Simulation summary

formula & space group & system & method & V/N [A^3/atom] & observed \\
\hline
B1 magnesium monoxide & - & - & DFT-PBEsol & 9.3 & volume = 9.34 Å³/atom (diffraction) \\
Mg3Sb2 & P-3m1 & +1.5% biaxial strain in the (0001) plane & LAK & 27.5 & unstrained Mg3Sb2 (P-3m1): volume = 26.18 Å³/atom (diffraction) \\
3C-carborundum & - & -3.6% biaxial strain in the (001) plane & PET-OMAD-S (machine-learned potential) & 9.9 & unstrained SiC (F-43m): volume = 10.35 Å³/atom (diffraction) \\
calcite calcium carbonate & R-3c & at 20 GPa & r2SCAN+rVV10 & 10.2 & CaCO3 (R-3c) at ambient pressure: volume = 12.25 Å³/atom (297 K, diffraction) \\
trigonal AgCuSn2 & P3m1 & - & SevenNet-0 (machine-learned potential) & 21.6 & - \\
griceite (lithium fluoride) & - & - & PET-OMAD-S (machine-learned potential) & 8.0 & volume = 8.17 Å³/atom (diffraction) \\
antifluorite disodium sulfide & - & +3% biaxial strain in the (110) plane & MACE-MPA-0 (machine-learned potential) & 24.7 & unstrained Na2S (Fm-3m): volume = 23.39 Å³/atom (diffraction) \\
rhombohedral B6P (boron subphosphide) & R-3m & -1.2% biaxial strain in the (0001) plane & DFT-r2SCAN & 8.5 & - \\
hexagonal Ta3Al & P63/mmc & - & EAM (force field) & 18.2 & - \\
tetragonal BaIn4 & I4/mmm & - & DFT-PBEsol & 29.3 & - \\
rhombohedral GeC (germanium carbide) & R-3m & - & PET-OMAD-S (machine-learned potential) & 12.2 & - \\
trigonal SrAl2Ge2 & P-3m1 & - & MACE-MPA-0 (machine-learned potential) & 23.4 & - \\
rhombohedral YAg & R-3m & - & DFT (LDA) & 22.1 & YAg (Pm-3m): volume = 23.70 Å³/atom (diffraction) \\
TiP-type zirconium monoarsenide & - & - & PET-MAD-S 1.6 (machine-learned potential) & 20.6 & volume = 20.16 Å³/atom (diffraction) \\
tetragonal In2GaPAs2 & I-4m2 & - & DFT-PBE & 26.8 & - \\
Li & Im-3m & at 1 GPa & DFT-PBE & 19.0 & Li (Im-3m) at ambient pressure: volume = 21.63 Å³/atom (293 K, diffraction) \\
infinite-layer CaCuO2 & - & - & DFT-r2SCAN & 11.6 & - \\
GaAl2PSb2 & P3m1 & - & DFT-r2SCAN & 26.0 & - \\
wurtzite InP & P63mc & - & GFN1-xTB (tight binding) & 26.7 & InP (F-43m): volume = 25.41 Å³/atom (diffraction) \\
trigonal MoVC2 & P-3m1 & - & PET-OMAD-S (machine-learned potential) & 9.6 & - \\
fcc aluminium & - & - & DFT-PBE & 16.5 & volume = 16.41 Å³/atom (diffraction) \\
rock-salt YSe & Fm-3m & - & DFT-PBEsol & 23.0 & volume = 23.76 Å³/atom (diffraction) \\
sphalerite-type cadmium(II) telluride & - & +1.5% uniaxial strain along [001] & PET-OMat-S (machine-learned potential) & 36.5 & unstrained CdTe (F-43m): volume = 34.01 Å³/atom (diffraction) \\
cubic gallium(III) antimonide & - & - & DFT-PBEsol & 28.5 & - \\